DFT results

La2SeS2 (P-3m1) by HSE => theoretical Eg 2.97 eV
CsSn₂I₅ (Cmmm) by HSE => theoretical Eg 1.10 eV
Sr₂ThS₃ (P6₃/mmc) by HSE => theoretical Eg 0.13 eV
BiIrSe (P2₁3) by r2SCAN+D4 => theoretical Eg 0.82 eV
KFe₂P₄ (I4/mmm) by r²SCAN => theoretical Eg 0.00 eV
CuIn₅Te₈ (C2) by HSE => theoretical Eg 0.97 eV; vs observed: CuIn5Te8 (alloy, I-42m): band gap = 0.94 eV (UV-vis absorption)
MnV5O6 (P-3m1) by r2SCAN+U => theoretical Eg 1.76 eV
LaCuZnAs₂ (Cm) by HSE => theoretical Eg 0.31 eV
Rb₂NiH₆ (Fm-3m) by HSE => theoretical Eg 4.61 eV
Cu2ZnTcO6 (P-1) by r²SCAN => theoretical Eg 0.32 eV
Zr₆B₂S₇ (P-31m) by GGA-PBE => theoretical Eg 0.00 eV
ZnGaO(PO₄) (C2/m) by r²SCAN => theoretical Eg 3.90 eV
MgZrN₂ (R-3m) by GGA-PBE => theoretical Eg 1.09 eV
Na₂Ba(CO₃)₂ (R-3) by HSE => theoretical Eg 5.75 eV
half-Heusler LiMgSb by HSE => theoretical Eg 1.68 eV
LiAlS₂ (R-3m) by r2SCANh => theoretical Eg 3.66 eV